Calculated properties

| Compound | Symmetry | Case | Theory | Remark | Result | expt. |
|---|---|---|---|---|---|---|
| LaGd$_2$In | P4/mmm, #123 | - | MACE-MPA-0 (machine-learned potential) | not the ground state | lowest zone-center optical phonon frequency (negative if imaginary) 64.11 1/cm | - |
| SrBeAsH | P3m1, #156 | - | GGA-PBEsol | - | lowest zone-center optical phonon frequency (negative if imaginary) 148.4 1/cm; average electronic part of the relative permittivity 9.039; polarization-averaged long-wavelength refractive index 3.006; birefringence n$_∥$ − n$_⊥$ relative to the optic axis -0.190 | - |
| NaSrBi | F$\bar{4}$3m, #216 | - | RPA@r2SCAN | - | formation energy from the elements -0.84 eV per atom | - |
| Ta$_6$Cd$_3$Ag | Amm2, #38 | - | optPBE-vdW | - | formation energy from the elements 0.18 eV per atom | - |
| TlLaTe2 | R3m | - | GGA-PBEsol | - | calculated minimum direct band gap 1.642 eV | - |
| CeZrPd$_2$Sb$_2$ | C2/m, #12 | +3% uniaxial strain along [11-20] | SevenNet-l3i5 (machine-learned potential) | - | ω$_{max}$(Γ) of the simulation cell 169.2 1/cm; E$_{strain}$ 5.619 meV atom⁻¹; applied uniaxial stress (σ > 0 for tension) 2.716 GPa | - |
| TiIrFeGe | I$\bar{4}$m2, #119 | - | r²SCAN | - | formation energy from the elements -0.41 eV per atom | - |
| tetragonal BeCdGeS4 | I-4 | - | GGA-PBEsol | - | elastic stiffness constant C$_{33}$ 65.86 GPa; elastic stiffness constant C$_{44}$ 37.98 GPa; ω$_{max}$(Γ) of the simulation cell 552.0 1/cm; Hill-averaged Poisson ratio 0.276; polycrystalline longitudinal sound velocity 4.743 km s⁻¹; v$_t$ (polycrystal) 2.639 km s⁻¹ | - |
| Ca2Mg3Au | R-3m | - | LDA | doubtful | electronic density of states near the Fermi level (within about 0.2 eV) 0.688 states/eV per atom | - |
| TaPd$_2$Ni | P4/mmm, #123 | -3.6% biaxial strain in the (001) plane, other dimensions held | HSE | - | calculated E$_g$ 0.00 eV | - |
| Cu$_3$VS$_3$Se | R3m, #160 | +1.5% uniaxial strain along [11-20] | HSE | - | calculated E$_g$ 1.92 eV | - |
| Ti$_2$TaMoNb$_2$C$_6$ | C2, #5 | -1.5% biaxial strain in the (001) plane | r²SCAN | - | electronic density of states near the Fermi level (within about 0.4 eV) 0.317 states/eV per atom; E$_{strain}$ 9.825 meV atom⁻¹; mean biaxial stress (tension positive) -10.03 GPa | - |
| CsBiSTe | R3m, #160 | - | SevenNet-l3i5 (machine-learned potential) | - | G$_{Hill}$ 10.50 GPa; VRH Young's modulus 27.71 GPa; elastic stiffness constant C$_{11}$ 39.88 GPa; elastic stiffness constant C$_{12}$ 20.74 GPa; elastic stiffness constant C$_{13}$ 16.56 GPa; elastic stiffness constant C$_{33}$ 43.55 GPa | - |
| In$_3$AlPNSb$_2$ | Pm, #6 | - | HSE | - | cell volume per atom 24.8 Å^3/atom | - |
| MgZnO$_2$ | Pmc2$_1$, #26 | - | LDA | - | cell volume per atom 11.4 Å^3/atom | - |
| Hg2Zn3S2Te3 | Imm2 | +2% uniaxial strain along [100] | r²SCAN | - | cell parameter a 4.311 Å; unit cell dimension b 4.266 Å; unit-cell parameter c 29.83 Å; density 6.321 g/cc; average distance from each atom to its closest neighbor 2.564 Å; shortest center-to-vertex distance in the Te coordination polyhedron 2.623 Å | - |
| Sr$_3$CoO$_6$ | C2/m, #12 | on the lattice of Ba3CoO6 | optB86b-vdW | - | electronic density of states near the Fermi level (within about 0.2 eV) 0.672 states/eV per atom; spin polarization near the Fermi level -97.06 %; largest local magnetic moment (spin contribution) 1.416 μ_B | - |
| Ga$_3$AlPSb$_3$ | Cm, #8 | -1% biaxial strain in the (010) plane | HSE | - | calculated minimum direct band gap 0.761 eV | - |
| In$_2$TeSe | P$\bar{6}$m2, #187 | - | DD-RSH-CAM | - | calculated minimum direct band gap 0.876 eV | - |
| Y$_2$Zn$_4$Al$_3$Ga | C222, #21 | - | GGA-PBEsol | - | formation energy from the elements -0.44 eV per atom | - |
| 1T-PtS$_2$ | - | - | HSE06+D3 | without LO-TO splitting | highest phonon wavenumber at q = 0 (without LO–TO splitting) 353 1/cm | PtS2 (P-3m1): highest zone-centre phonon = 343 cm⁻¹ (film, Raman) |
| AgZn$_2$InSe$_4$ | I$\bar{4}$2m, #121 | -3% biaxial strain in the (001) plane | HSE | without LO-TO splitting | highest phonon wavenumber at q = 0 (without LO–TO splitting) 227 1/cm | - |
| Ba2SrIn3Sn3H3 | R3 | - | HSE | - | density 5.649 g/cc; average distance from each atom to its closest neighbor 2.362 Å; cell parameter a 8.200 Å; unit-cell parameter c 16.14 Å; mean Ba–neighbor distance (3 nearest neighbors) 2.809 Å; mean Sr–neighbor distance (3 nearest neighbors) 2.672 Å | - |
| Bi$_2$RuAlO$_6$ | R$\bar{3}$, #148 | - | GGA-PBEsol | - | formation energy from the elements -1.54 eV per atom | - |